Calculated properties

AgAlS2 (P3m1), -1.5% biaxial strain in the (0001) plane by DFT-PBEsol -> volume per atom 17.5 Å³/atom; vs expt.: unstrained AgAlS2 (P3m1): volume = 18.14 Å³/atom (diffraction)